Simulation summary

Crystal & Symmetry & Case & Theory & Remark & Result & experiment \\
\hline
BaCu$_2$Si$_2$(112) & I4/mmm & - & DFT (r2SCAN) & - & electron work function 3.37 eV & - \\
ScFeB$_2$(112) & Pnma & - & DFT (r2SCAN) & - & surface formation energy 2.65 J m⁻² & - \\
La$_4$O$_5$Te & I$\bar{4}$m2 & - & hybrid DFT (HSE06) & - & theoretical VBM–CBM gap 2.09 eV & - \\
LiY$_{15}$In$_{15}$AsO$_{48}$ & P1 & - & hybrid DFT (HSE06) & - & formation energy from the elements -2.55 eV/atom & - \\
Li$_6$Rh$_4$Pd$_4$Pt$_4$Ge$_3$Si$_3$(100) & C2/m & - & RPBE & - & adsorption energy of atomic oxygen at the GGA-RPBE level 0.05 eV; ΔE$_{ads}$(CO) at the RPBE level -0.97 eV; E$_{ads}$(O) − E$_{ads}$(CO) (RPBE) 1.03 eV & - \\
Zr$_{19}$MoSb$_{12}$N$_3$Te & P312 & - & DFT (r2SCAN) & - & formation energy from the elements -0.93 eV/atom & - \\
CaLa2O3(CO3) & P-62m & - & DFT (r2SCAN) & - & average volume per atom 14.9 Å3/atom & - \\
cadmium metaarsenate & P$\bar{3}$1m & - & G0W0 with the Bethe-Salpeter equation (from r2SCAN) & - & G0W0-BSE energy of the first direct exciton 5.10 eV; theoretical exciton binding energy E$_b$ accounted for in the optical band gap 0.29 eV & - \\
Fe$_3$As & P6$_3$/mmc & elements: metals & DFT (r2SCAN) & - & ΔE for the lowest-energy site swap of two unlike atoms 1.56 eV & - \\
Pd3B2 & Pbcn & (001) surface & DFT (r2SCAN) & - & electron work function 4.62 eV & - \\
BaRu$_2$Al$_9$(20$\bar{2}$1) & P6/mmm & - & DFT (r2SCAN) & - & electron work function 3.85 eV & - \\
Ti$_5$Ru$_8$Sn$_3$ & Pm$\bar{3}$m & - & r2SCAN+rVV10 & - & average volume per atom 15.0 Å3/atom & - \\
K6Li4Ba5Mg5H30 & R3m & - & DD-RSH-CAM with spin-orbit coupling & - & theoretical smallest vertical gap relative to the band gap E$_g$, both from DD-RSH-CAM 0.35 eV & - \\
CsAlW2O8 & P-3m1 & - & r2SCAN+rVV10 & - & bulk modulus B 42 GPa & - \\
pyrochlore Hg$_2$Nb$_2$O$_7$ & - & - & hybrid DFT (HSE06) & - & theoretical smallest valence-to-conduction band separation at the same k-point 2.63 eV; theoretical electronic band gap E$_g$ with SOC included 1.97 eV & band gap = 1.8 eV (n-type electrode) \\
Sr$_3$Bi$_8$CdO$_{24}$ & P$\bar{3}$1m & - & hybrid DFT (HSE06) & - & theoretical electronic band gap E$_g$ with SOC included 2.27 eV & - \\
Mg$_{16}$Hf$_{15}$TiN$_{32}$ & P$\bar{4}$m2 & - & r2SCANh & - & net magnetic moment μ 0.00 μB per atom & - \\
CaSc$_2$Se$_4$ & R$\bar{3}$m & - & r2SCAN+rVV10 & - & theoretical VBM–CBM gap 1.76 eV & - \\
Li$_7$CuF$_8$ & Fm$\bar{3}$m & - & DFT (r2SCAN) & - & net magnetic moment μ 0.00 μB per atom & - \\
PbGa7O9F7 & P2 & (100) surface & r2SCAN+rVV10 & - & ionisation potential from a semi-local functional 8.18 eV; semi-local DFT electron affinity (EA) 6.09 eV & - \\
ScTiC$_2$ & R$\bar{3}$m & - & DFT (r2SCAN) & - & net magnetic moment μ 0.00 μB per atom & - \\
Mn$_5$Si$_2$ & P4$_1$2$_1$2 & - & DFT (r2SCAN) & the magnetic order is undecided & net magnetic moment μ 0.14 μB per atom & - \\
InSiSe$_3$ & P$\bar{3}$1m & - & r2SCAN+rVV10 & - & shear modulus 19 GPa; elastic modulus 47 GPa & - \\
stannite-type CZTS & - & - & hybrid DFT (HSE06) & - & formation energy from the elements -0.59 eV/atom & Cu2ZnSnS4 (I-4): formation enthalpy = -468 kJ/mol (at 298 K, by reaction calorimetry from simple sulphides) \\